DFT results

compound & space group & method & result & observed \\
\hline
TlNi2S3 & P-3m1 & DFT (PBE) & formation energy per atom -0.4 eV per atom & - \\
Cu1 Hg1 O2 & I4_1/a & r2SCAN meta-GGA & calculated density 9.53 g/cm3; cohesive energy E_c 3.05 eV per atom & - \\
Pb1 S3 Sn1 & Pnma & r2SCAN+rVV10 & formation energy per atom -0.6 eV per atom & - \\
As1 Cl3 K4 Mn1 & P4/nmm & DFT (PBE) & total magnetic moment per atom 0.0 μB/atom & - \\
Ba2 Fe1 O6 Re1 & I4/mmm & r2SCAN+U & total magnetic moment per atom 0.3 μB/atom & saturation moment per atom 0.3 μB (high-field magnetization) \\
alpha-LiMgP & - & r2SCAN meta-GGA & cell volume per atom 18 Å^3/atom & - \\
Li1 Sc1 Si1 & P-62m & r2SCAN meta-GGA & shear modulus G 58 GPa; Young modulus 136 GPa & - \\
TiVMo2O6 & R3 & r2SCAN+U+rVV10 & calculated density 5.80 g/cm3; E_hull (compound itself excluded from the hull) 18 meV/atom & - \\